DFT results

ZnCs₂Cl₃F₂ in Amm2 / WC / calculated band gap Eg: 0.00 eV
Hf₂Cu₄Se₅S in Pm / DFT-r2SCAN / formation energy: -0.88 eV per atom
CuYS₂ in P3m1 / MS1 / average electron effective mass: 0.77 m₀
Al₃NiCo₂ in P3m1 / BEEF-vdW / density of states within about 0.4 eV of the Fermi energy: 0.683 states/eV per atom / spin polarization near the Fermi level: -40.87 % / largest atomic spin magnetic moment: 1.363 μ_B
Sr₃SSe₂ in Immm, neutral antisite Se on the S sublattice, supercell of 30 atoms / B3LYP / calculated max. energy gap near EF: 3.615 eV / calculated occupied-unoccupied gap: 3.615 eV
Cu₂AgMg in I4̄m2, (1 0 0) facet, film 7.7 angstroms in thickness / MGGAC / workfunction: 4.08 eV
Al₃PdIrNiZr₃ in P6̄ / DFT (LDA) / cell volume per atom: 16.3 A^3/atom
Na₃H₂I in Immm / DFT-PBEsol (remark: without LO-TO splitting) / highest optical phonon frequency at Γ: 776 cm-1
CrTi₄N₄ in I4/m / DFT-HSE06 / calculated band gap Eg: 0.00 eV
InPt₈ in I4/mmm, (1 0 0) facet, film 4.2 angstroms in thickness / DFT-r2SCAN / surface energy γ: 2.21 J m-2
Ir₅Zn₃Cr in Imm2 / SevenNet-0 (machine-learned potential) / compression modulus: 191 GPa
Cu₂C₂N₂TeS in Pm / GW (G0W0 from HSE06) / calculated band gap Eg: 3.15 eV
GeS₂ in I4̄2d, In dopant on a Ge site, 1 of 16 replaced / DFT-r2SCAN / unit cell dimension a: 5.656 Å / c-axis length: 9.135 Å / average bond length at the dopant site (4 nearest neighbors): 2.462 Å / relative change in volume per atom: 0.480 %
RuMn₄Ta in F4̄3m, neutral missing Ru atom, supercell of 24 atoms / DFT-r2SCAN / mean radial displacement of the defect's first coordination shell (positive outward): -0.024 Å / largest displacement magnitude among host-lattice atoms: 0.033 Å
Cu₈Pt₃ in C2/m, neutral interstitial C, 33-atom simulation cell, Pt-rich chemical potentials / DFT-PBEsol / ΔEf: 2.40 eV
Pt₅Co in Cmmm, (0 1 0) facet, film 17.4 angstroms in thickness / DFT-HSE06 / density of states within about 0.2 eV of the Fermi energy: 0.574 states/eV per atom / spin polarization near the Fermi level: 9.28 % / largest atomic spin magnetic moment: 2.562 μ_B
SnTa in P2₁3, (0 0 1) facet, film 5.4 angstroms in thickness / r²SCAN+SOC / surface energy γ: 1.32 J m-2
Hg₃BeTe₄ in Amm2 / DFT (LDA) / formation energy: -0.11 eV per atom
HfCu₂Te₃ in C2/m / MACE-MPA-0 (machine-learned potential) / cell volume per atom: 25.5 A^3/atom; vs experimental value: volume 24.42 Å³/atom (diffraction)
PdAsS in P2₁3, (0 0 1) facet, film 5.9 angstroms in thickness / MACE-MPA-0 (machine-learned potential) / surface energy γ: 0.45 J m-2
RuSeTe in P2₁3, (0 0 1) facet, film 12.3 angstroms in thickness / MS0 / EA: 4.16 eV
SnZrRa₂O₆ in Fm3̄m, neutral missing Zr atom, supercell of 40 atoms / r²SCAN+SOC (remark: doubtful: the moment doesn't fit the electron count, so bands are partly filled on this k-mesh) / total magnetization of the cell: 3.883 μ_B / largest atomic spin magnetic moment: 0.309 μ_B / magnitude of the largest atomic orbital magnetic moment: 0.006 μ_B
Sr8Sb5S in I-4 / r²SCAN+SOC / density of states within about 0.4 eV of the Fermi energy: 0.474 states/eV per atom
Pb₃Ba, (0001) slab, about 14 Å thick, with tin in place of the outermost lead / DFT-PBEsol / mean distance to the closest neighbouring atom: 3.279 Å / thickness d from the bottommost to the topmost atom: 11.15 Å / substituent–host nearest-neighbor distance in the film: 3.232 Å
ZrY₂Mg₆ in P6/mmm / DFT-PBEsol / lowest ω_opt(Γ) (< 0 if imaginary): 79.77 cm-1
CoIrZr₂ in P4/mmm / DFT-HSE06 (remark: not the ground state) / density of states within about 0.4 eV of the Fermi energy: 0.396 states/eV per atom / spin polarization near the Fermi level: 44.48 % / largest atomic spin magnetic moment: 1.899 μ_B
PdK₂S₂ in Cmc2₁, (0 1 0) facet, film 11.5 angstroms in thickness / TASK / E_vac − E_VBM: 2.66 eV
BPSe₄ in I4̄, neutral interstitial H, supercell of 30 atoms / HLE17 / total magnetization of the cell: 1 μ_B / largest atomic spin magnetic moment: 0.235 μ_B
NiPd₉Ta₂ in P4/mmm, neutral antisite Ni on the Ta sublattice, 48-site supercell, all Δμ = 0 relative to the elemental phases / DFT-r2SCAN / ΔEf: 1.63 eV
Cu₃Au in P6₃/mmc, Ni dopant on a Cu site, 1 of 18 replaced / DFT-PBEsol (remark: doubtful) / ΔE_sub: 0.09 eV
melilite-type CuSr₂Si₂O₇, N dopant on an O site (site 1 of 3), 7.14% N doping / PBEsol+SOC (remark: doubtful) / calculated max. energy gap near EF: 2.525 eV
Cu₄CaSi₃ in P4/mmm, neutral missing Si atom (5-fold site), 32-site supercell, all Δμ = 0 relative to the elemental phases / DFT-r2SCAN / ΔEf: 1.79 eV